Calculated properties

Within DFT (LDA), Cu₂Zr₃ [I4/mmm] is found to have a cell volume per atom of 17.1 Å³ per atom.
GeMg₂Se₆Sn [R3] was studied in DFT-r2SCAN, where its cell volume per atom equals 23.6 Å³ per atom.
Within SOGGA, gamma′-Co₃Ti is found to have a net spin moment of 0.60 μB per atom.
Within AK13, Ag₂CaCl₆Sn [R3] is found to have a mean clamped-ion dielectric constant of 3.198, an orientationally averaged refractive index in the long-wavelength limit of 1.788 and a Δn (n_e − n_o) of -0.020.
Within DFT-PBEsol, Hf₂MnPt₄V [Cmmm] (at the lattice parameters of Mo₂MnVPt₄) (remark: without LO-TO splitting) is found to have a maximum zone-center phonon frequency (no LO-TO splitting) of 292 1/cm.
Within DFT-HSE06, As₂IrRuSr [I4̄m2] is found to have a density of states within about 0.2 eV of the Fermi energy of 0.285 states/eV per atom.
Within DFT-PBEsol, Hg₃S₂Se [Pmn2₁] is found to have a lowest zone-center optical phonon frequency (negative if imaginary) of 18.94 1/cm, a Tr(κ_L)/3 at 300 K of 0.871 W/mK and a direction-averaged lattice contribution to the thermal conductivity at 300 K with every element isotopically pure of 0.873 W/mK.
Within DFT-r2SCAN, wurtzite beryllium selenide (sheared by +1.5% between the [11̄00] and [112̄0] axes) is found to have a lowest zone-center optical phonon frequency (negative if imaginary) of 100.7 1/cm, a Tr(κ_L)/3 at 300 K of 82.89 W/mK, a lattice contribution to the thermal conductivity normal to the c axis at 300 K of 83.39 W/mK, a lattice thermal conductivity parallel to c (300 K) of 81.90 W/mK and a direction-averaged lattice contribution to the thermal conductivity at 300 K with every element isotopically pure of 190.7 W/mK.
Within SevenNet-0 (machine-learned potential), In₃Sc [Fm3̄m] is found to have a cell volume per atom of 24.2 Å³ per atom. When In3Sc (Pm-3m) is measured, the volume is 22.18 Å³/atom (diffraction).
Within r²SCAN+SOC, AlMoN₂Ti₂ [Imm2] (under 8 GPa pressure) is found to have a cell volume per atom of 11.5 Å³ per atom.
Pt₆Si₄Zr [P6̄m2] was studied in DFT-PBEsol (remark: without LO-TO splitting), where its maximum zone-center phonon frequency (no LO-TO splitting) equals 452 1/cm.
Within DFT-r2SCAN, HgGa4Bi4Te [R3m] (on the lattice of HgGa4Sb4Te) (remark: without LO-TO splitting) is found to have a maximum zone-center phonon frequency (no LO-TO splitting) of 221 1/cm.
O₅TaV [C2/c] was studied in DFT-r2SCAN, where its cell volume per atom equals 14.3 Å³ per atom. When O5TaV (Pnma) is measured, the volume is 16.19 Å³/atom (diffraction).
Within DFT-r2SCAN, AlAu₂Ca [R3̄m] is found to have a ρ(300 K) of 11.5 μΩ-cm.
AlGaP₂ [P4̄m2] was studied in PET-OMat-S (machine-learned potential), where its Tr(κ_L)/3 at 300 K equals 44.25 W/mK, its lattice contribution to the thermal conductivity normal to the c axis at 300 K equals 48.28 W/mK, its lattice thermal conductivity parallel to c (300 K) equals 36.20 W/mK and its direction-averaged lattice contribution to the thermal conductivity at 300 K with every element isotopically pure equals 45.47 W/mK.
Within DFT-r2SCAN, Sn3GeO8 [P-4m2] is found to have a lowest zone-center optical phonon frequency (negative if imaginary) of 53.90 1/cm, a Tr(κ_L)/3 at 300 K of 7.672 W/mK, a lattice contribution to the thermal conductivity normal to the c axis at 300 K of 8.887 W/mK, a lattice thermal conductivity parallel to c (300 K) of 5.241 W/mK and a direction-averaged lattice contribution to the thermal conductivity at 300 K with every element isotopically pure of 7.743 W/mK.
Within PET-OMat-S+D3(BJ) (machine-learned potential), LaNaTe₂ [R3̄m] is found to have a K_0 of 32 GPa.
Within DFT-HSE06, ZrNbMo2Ge2 [P4mm] is found to have a cell volume per atom of 16.7 Å³ per atom.
Within DFT-r2SCAN, Li3LaBi2 [P-3m1] is found to have a lowest zone-center optical phonon frequency (negative if imaginary) of 63.38 1/cm.
Within PET-OMat-S (machine-learned potential), AlGaNi₂ [P6₃/mmc] is found to have a ΔH_f of -0.46 eV per atom.
AgCuHfNi [Pmmm] was studied in DFT-HSE06, where its calculated energy band gap equals 0.00 eV.
silver gallium ditelluride [I4̄2d] ((110)-plane biaxial strain: +3%) was studied in rev-vdW-DF2, where its strain energy per atom equals 11.74 meV atom⁻¹ and its ⟨σ_∥⟩ (tension positive) equals 1.966 GPa.
InAl2P2As [Cm] was studied in r²SCAN+D3(BJ) (remark: doubtful: it includes the strain energy of another functional's geometry), where its ΔH_f equals -0.58 eV per atom.
NZr₄ [Cmmm] was studied in DFT-r2SCAN, where its cell volume per atom equals 19.6 Å³ per atom.